Simulation summary

compound & symmetry & case & functional & remark & highest-frequency Γ mode without LO–TO splitting [cm⁻¹] & experimental value \\
\hline
rhombohedral Au2 Bi1 In3 & R3m & - & PET-OMAD-S (machine-learned potential) & without LO-TO splitting & 125 & - \\
hexagonal BN (boron nitride) & P$\bar{6}$m2 & +2.25% shear strain between [1-100] and [0001] & DFT-LDA & doubtful: differences from other cells or methods may come from unequal k-meshes, smearings or other settings; without LO-TO splitting & 1391 & unstrained BN (hexagonal, AA' stacking, P63/mmc): highest zone-centre phonon = 1367 cm⁻¹ (infrared spectroscopy) \\
LuYTa2O8 & P2 & - & SevenNet-l3i5 (machine-learned potential) & without LO-TO splitting & 792 & - \\
hexagonal Bi1 Na6 Sb1 & P$\bar{6}$m2 & +2% uniaxial strain along [0001] & DFT-LDA & without LO-TO splitting & 198 & - \\